Computed values

Compound; Space group; System; Theory; Atomic volume [Å³/atom]; measured
monoclinic Sc15Os5C19; P2/m; -; r2SCAN+rVV10; 11.7; -
Cs2RbBi; P63/mmc; -; r2SCAN+rVV10; 53.9; -
rhombohedral YSnGeSi6O; R-3m; -; r2SCAN; 20.6; -
monoclinic NaLuF4; C2/m; -; r2SCAN; 12.8; -
cubic Al3(As4O6)(AsO4)3; P-43n; -; r2SCAN; 14.6; -
hexagonal Li2O2; P6_3/mmc; -; r2SCAN+rVV10; 7.9; volume = 8.37 Å³/atom (diffraction)
Sn2GeTe3; P3m1; -; r2SCAN+rVV10; 30.3; -
Cu3Zn2Ga; P4/mmm; -; PBEsol; 12.6; -
Ca3SnTe4; Pm-3m; -; r2SCAN+rVV10; 31.9; -
rhombohedral TiVFe4Si2; R-3m; -; r2SCAN; 11.2; -
tetragonal KBaSr2Sc2W2O12; P-4m2; -; r2SCAN+rVV10; 13.0; -
zircon-type TiSiO4; -; NM calculation; r2SCAN; 9.7; -
tetragonal CaHfNi2Sb2; P-4m2; -; r2SCAN; 19.9; -
triclinic Mn7FeO16(NO2); P1; -; r2SCAN+U; 10.3; -
GaHf2TaO8; I-42m; -; r2SCAN; 10.6; -
rhombohedral ZnSc8Ti9N18; R3m; -; r2SCAN; 10.3; -
rhombohedral BaTa8O12; R-3; -; r2SCAN; 12.6; -
trigonal Bi5Te4; P-3m1; -; optB86b-vdW; 34.5; -
trigonal Nd4Cd15S21; P31m; -; r2SCAN; 26.5; -
hexagonal Pt2GaSe2; P6_3/mmc; -; rev-vdW-DF2; 19.0; -
monoclinic Lu2ScAlO6; P2_1/c; -; r2SCAN; 10.9; -
orthorhombic CaDy2Ta2WN6; Cmcm; -; r2SCAN; 11.8; -
trigonal Te7S2; P-3m1; -; r2SCAN+rVV10; 30.2; -
CuGaWMo2O8; Cmc21; -; r2SCAN; 10.8; -